{"compound": "SiH3F", "space_group": "P21/c", "system": "+2.25% shear strain between [001] and [010]", "method": "PET-OMat-S+D3(BJ) (machine-learned potential)", "strain energy Es [meV per atom]": 0.092, "stress in shear [GPa]": 0.058}
{"compound": "wurtzite-kesterite Cu2ZnSiS4", "system": "uniaxial [100] strain of -1.5%", "method": "r²SCAN", "atomic volume [A^3/atom]": 17.8, "measured": "unstrained Cu2ZnSiS4 (Pmn21): volume = 18.26 Å³/atom (296 K, diffraction)"}
{"compound": "CaSn2Te3", "space_group": "#164", "method": "HSE", "electron band mass [m0]": 0.18}
{"compound": "Na2ZnSnSe4", "space_group": "#42", "method": "HSE", "mass density [g cm⁻³]": 4.677, "mean NN distance [Å]": 2.672, "cell length a [Å]": 10.84, "b [Å]": 10.87, "lattice parameter c [Å]": 19.75}
{"compound": "LuCuMgAs2", "space_group": "#156", "method": "PET-MAD-S 1.6 (machine-learned potential)", "atomic volume [A^3/atom]": 19.8}
{"compound": "A15 Nb3Au", "system": "under biaxial strain of -3% in the (111) plane", "method": "r²SCAN", "atomic volume [A^3/atom]": 17.4, "measured": "unstrained Nb3Au (Pm-3n): volume = 17.73 Å³/atom (diffraction)"}
{"compound": "Mg2Sc2O5", "space_group": "P63/mmc", "method": "HSE06+BSE", "binding energy of the first direct exciton [eV]": 0.781, "589 nm refractive index with excitonic contributions included": 1.911}
{"compound": "BaAg2GeSe3S", "space_group": "#8", "system": "under biaxial strain of -1.5% in the (010) plane", "method": "PET-MAD-S 1.6 (machine-learned potential)", "atomic volume [A^3/atom]": 25.7}